Simulation summary

[HSE] D019 trititanium aluminide, (11-20) plane strained biaxially by +0.5%: calculated bandgap = 0.0 eV [experiment: unstrained Ti3Al (P63/mmc): band gap = 0 eV (metallic, no gap)]
[DFT-LDA] MoReTe4 [#11]: calculated bandgap = 0.0 eV
[DFT-LDA] AlB3Sb4 [#160]: calculated bandgap = 0.0 eV
[GGA-PBEsol] Ga2AlP3 [Cm], -1% biaxial strain in the (010) plane: calculated bandgap = 1.3 eV
[HSE12s] Am4AsP3 [#221]: calculated bandgap = 0.0 eV
[HSE12s] CsCl-type indium(II) selenide: calculated bandgap = 0.0 eV [experiment: InSe (phase not stated): band gap = 1.32 eV (0 K)]
[WC] Cr3Si-type V3Ge, applied [001]–[110] shear of +3.38%: calculated bandgap = 0.0 eV [experiment: unstrained V3Ge (A15, Pm-3n): band gap = 0 eV (a metal, no gap)]
[HSE06+D3(BJ)] C16H4F10N4 [#2], at 1 GPa: calculated bandgap = 3.2 eV
[PBEsol+DMFT] cubic perovskite TlNiF3, +2% biaxial (110) strain at constant perpendicular cell length: calculated bandgap = 4.9 eV
[HSE] RhPdIn2 [#123], initial space group P4/mmm, form 2: calculated bandgap = 0.0 eV
[HISS] AlGa4NP4 [#160], (0001) plane strained biaxially by -3%: calculated bandgap = 1.2 eV
[M05-2X] Pb5HgSSe5 [#146]: calculated bandgap = 3.3 eV
[HSE06+D3(BJ)] Mo2PtS6 [#12], at 6 GPa: calculated bandgap = 0.0 eV
[r2SCAN+D3(BJ)] C10H10F4N2Zn [#14]: calculated bandgap = 2.9 eV
[rMS-RPBEl] SrNbS3 [Pm-3m]: calculated bandgap = 0.0 eV
[HSE] IrNi3Ge2Si2 [#38]: calculated bandgap = 0.0 eV
[DD-PBE0] C26H18Se2 [#2], at 4 GPa: calculated bandgap = 3.1 eV
[N12] Ag2ScAsSe4 [#74]: calculated bandgap = 0.0 eV
[vdW-DF-cx] VRu2Ga [#123]: calculated bandgap = 0.0 eV
[evGW@r2SCAN] cubic potassium hexabromotellurate(IV): calculated bandgap = 3.8 eV [experiment: K2TeBr6 (P21/c): optical gap = 2.17 eV (optical)]
[HSE06+D3] AlAsSiS [#156], +1% biaxial (0001) strain at constant perpendicular cell length: calculated bandgap = 2.0 eV
[HSE06+D3(BJ)] Sc2GeI2 [#166], lattice fixed to that of Sc2GeAt2: calculated bandgap = 0.5 eV
[GFN1-xTB (tight binding)] MoSi4C5 [#160], +1% biaxial (0001) strain at constant perpendicular cell length: calculated bandgap = 0.0 eV
[HSE] In4AlN3As2 [#8], uniaxial [010] strain of +1%: calculated bandgap = 0.0 eV